Crystal; Symmetry; Theory; Volume per atom [A^3/atom]; expt.
CdZn3S3Te; Cm; PET-MAD-S 1.6+D3(BJ) (machine-learned potential); 22.7; -
Zn-Ga-Al compound ZnGa4Al5; P2/m; PET-OMat-S (machine-learned potential); 17.2; -
Ta-Nb-W-Mo compound TaNb2W2Mo; Amm2; PBEsol; 16.4; -
Co-Ag-Cu compound Co3Ag2Cu2; R3m; PBEsol; 12.6; -
Pt-Ni compound Pt3Ni7; Pmm2; EAM (force field); 12.0; -
MgPd6Zn5; Cmmm; r2SCAN; 14.2; -
cadmium mercury zinc sulfide (CdHg2ZnS4); P3m1; PBEsol; 23.6; -
Cd2HgSe2Te; Imm2; PBEsol; 30.2; -
Sc2CoSiGe; C2/m; PBEsol; 16.0; -
Ca-Ir-Cu compound Ca4IrCu; C2/c; PET-OMAD-S (machine-learned potential); 26.9; -
Cu3NiTe3Se; R3m; AM05; 21.8; -
CuAl2-type Ta2Ni; -; BLYP; 16.2; volume = 15.55 Å³/atom (diffraction)